{"compound": "ordered MnBr1.5Cl0.5", "space_group": "C2/m", "method": "r²SCAN+U+rVV10", "volume [Å³ per atom]": 26.1}
{"compound": "LuCl3", "space_group": "R-3", "method": "r²SCAN+rVV10", "volume [Å³ per atom]": 28.1}
{"compound": "TiZrC (Ti fraction 0.233)", "space_group": "Fm-3m", "system": "random solid solution", "method": "r2SCAN", "volume [Å³ per atom]": 12.4}
{"compound": "Zr0.975Ge0.025O2", "space_group": "P21/c", "system": "random solid solution", "method": "r2SCAN", "volume [Å³ per atom]": 11.8}
{"compound": "Ga2SO9TeH2", "space_group": "P21/m", "method": "r²SCAN+rVV10", "volume [Å³ per atom]": 11.2, "measured": "volume 11.27 Å³/atom (100 K, diffraction)"}
{"compound": "La2NiPt0.25Mn0.75O6", "space_group": "P21/c", "system": "random solid solution", "method": "r²SCAN+U", "volume [Å³ per atom]": 11.9}
{"compound": "CuAl0.5Ga0.5Se2", "space_group": "I-42d", "system": "random alloy", "method": "r2SCAN", "volume [Å³ per atom]": 21.7}
{"compound": "BaMo0.2Sn0.8(PO4)2", "space_group": "C2/m", "system": "random solid solution", "method": "r²SCAN+U", "volume [Å³ per atom]": 14.2}
{"compound": "YTi0.5V0.5O3", "space_group": "Pnma", "system": "random solid solution", "method": "r²SCAN+U", "volume [Å³ per atom]": 11.5}
{"compound": "Y0.5Zr0.5B2", "space_group": "P6/mmm", "system": "random solid solution", "method": "r2SCAN", "volume [Å³ per atom]": 11.2}
{"compound": "CaVRhO4", "space_group": "P21/c", "system": "random alloy", "method": "r²SCAN+U", "volume [Å³ per atom]": 10.7}
{"compound": "Bi2AgRbBr8", "space_group": "P-1", "method": "r²SCAN+rVV10", "volume [Å³ per atom]": 34.6}